First-principles data

A N dopant on an O site (6-fold site) in antiferrodistortive strontium titanium oxide (16.7% N doping) was studied in WC, where its total spin moment per cell equals 1 μ_B and its maximum spin magnetic moment on a single atom equals 0.819 μ_B. The (010) surface of Mn2ZrWO8 (space group Cmmm) (7.0 Å film) was studied in DFT-PBEsol (remark: not the ground state), where its surface energy γ equals 0.23 J m⁻². Within DFT-PBEsol, a (101) film of EuRu2As2 (about 8 Å thick, with P for the outermost As) is found to have a WF of 4.58 eV. Within hybrid DFT (HSE06), a Bi dopant on a Pt site (site 1 of 3) in PtS (platinum monosulfide) (space group P4<sub>2</sub>/m) (12.5% Bi doping) is found to have a calculated largest energy gap near the Fermi level of 0.253 eV and a calculated occupied-unoccupied gap of 0.000 eV. When undoped PtS (P42/mmc) is measured, the optical gap is 1.4 eV (at an unstated temperature, by diffuse reflectance). Within DFT-PBEsol, Cu<sub>4</sub>NiPt<sub>4</sub>(001) (space group I4/mmm) (3.7 Å thick film) is found to have a calculated VBM–CBM gap of 0.00 eV. Within MACE-MPA-0+D3(BJ) (machine-learned potential), BrHHfS (space group R3m) is found to have a ΔH<sub>f</sub> of -1.41 eV/atom. IS<sub>2</sub>SbSr(010) (space group P2<sub>1</sub>/m) (7.9 Å thick film) was studied in hybrid DFT (HSE06), where its calculated minimum vertical band gap equals 2.658 eV. Within DFT (r2SCAN), Pd substituting for Ni in Co2NiB (space group C2) (1 in 8) is found to have a DOS near E<sub>F</sub> (about ±0.4 eV) of 0.695 states/eV per atom, a spin polarization P close to the Fermi level of -49.95 %, a total spin moment per cell of 26.73 μ_B and a maximum spin magnetic moment on a single atom of 1.878 μ_B. Within WC, CF<sub>2</sub>Y<sub>2</sub>(11-20) (space group P-3m1) (9.1 Å thick film) is found to have a conduction band minimum below the vacuum level of 1.66 eV. The neutral C interstitial in In<sub>8</sub>IrO<sub>8</sub> (space group I4/mmm) (34-atom supercell, referenced to the pure elements) was studied in r²SCAN+D3(BJ)-ATM (remark: doubtful: it includes the strain energy of another functional's geometry), where its E<sub>f</sub> equals 1.22 eV. A neutral Ge-on-Ir antisite defect in Ca<sub>3</sub>Ge<sub>4</sub>Ir<sub>4</sub> (space group I-43m) (33-atom supercell, referenced to the pure elements) was studied in hybrid DFT (HSE06) (remark: doubtful: it includes the strain energy of another functional's geometry), where its E<sub>f</sub> equals 1.39 eV. Within PBEsol+D3(BJ), a Bi dopant on an As site (site 1 of 3) in As<sub>3</sub>Ga<sub>5</sub>PSb (space group R3m) (1 in every 12 substituted) is found to have a calculated occupied-unoccupied gap of 0.000 eV. BiGaPd<sub>2</sub>Ti<sub>2</sub> (space group I-42d) was studied in DFT (r2SCAN), where its a-axis lattice constant equals 6.145 Å, its unit-cell edge length c equals 12.20 Å, its density ρ equals 8.464 g/cm³, its average nearest-neighbor distance equals 2.578 Å and its shortest interatomic distance d<sub>min</sub> equals 2.539 Å. LaMgRh<sub>4</sub> (space group F-43m) was studied in DFT-PBEsol, where its DOS near E<sub>F</sub> (about ±0.4 eV) equals 0.980 states/eV per atom. A two-dimensional crystal of Ge<sub>2</sub>I<sub>6</sub>Mg (space group C2/m) (layer number N = 1) was studied in r²SCAN+rVV10, where its ΔH<sub>f</sub> equals -0.82 eV/atom. Within HSE06+D3, a two-dimensional crystal of AgCrFO<sub>3</sub> (space group C2/m) (layer number N = 1) is found to have an average nearest-neighbor distance of 1.725 Å, a vertical height h between the lowest and highest atoms of 6.588 Å, an a-axis lattice constant of 8.701 Å and a lattice parameter b of 9.876 Å. Within DFT (r2SCAN), a slab cut parallel to the (10-10) plane of CrPPd (thickness of about 11 Å, with substitution of the outermost Cr by W) is found to have a DOS near E<sub>F</sub> (about ±0.2 eV) of 0.504 states/eV per atom, a spin polarization P close to the Fermi level of 15.43 % and a maximum spin magnetic moment on a single atom of 3.384 μ_B. Within DFT (LDA), KPrTe<sub>2</sub> (space group R-3m) is found to have a total magnetic moment per atom of 0.50 μB/atom. CuMnSe<sub>4</sub>Sn (space group Imma) was studied in PBEsol+DMFT, where its largest screened d-shell local moment in the paramagnetic phase equals 4.026 μ_B and its largest instantaneous d-shell magnetic moment equals 4.136 μ_B. Within DFT (r2SCAN), a neutral missing Cr atom in CrNb (space group Pm-3m) (32-atom supercell) is found to have a mean outward displacement of first-shell atoms from the defect site of -0.056 Å and a largest displacement of a host atom of 0.056 Å. AcKSeTe (space group R3m) was studied in PET-OMat-S+D3(BJ) (machine-learned potential), where its elastic modulus C<sub>11</sub> equals 62.21 GPa, its elastic modulus C<sub>12</sub> equals 18.27 GPa, its elastic modulus C<sub>13</sub> equals 20.29 GPa, its elastic modulus C<sub>33</sub> equals 37.94 GPa and its elastic modulus C<sub>44</sub> equals 22.67 GPa. Au<sub>4</sub>Ba<sub>3</sub>Pd<sub>4</sub> (space group I-42m) was studied in r²SCAN+SOC, where its DOS near E<sub>F</sub> (about ±0.4 eV) equals 0.249 states/eV per atom. Within DFT (r2SCAN), a Cd dopant on a Na site in BiNaO<sub>6</sub>Sc<sub>2</sub> (space group R3) (1 in every 4 substituted) is found to have a calculated largest energy gap near the Fermi level of 2.688 eV and a calculated occupied-unoccupied gap of 0.000 eV. Within DFT-PBEsol, Ti2Ag (space group I4/mmm) is found to have a DOS near E<sub>F</sub> (about ±0.2 eV) of 0.723 states/eV per atom and an average v<sub>F</sub> of 3.319 10⁵ m/s.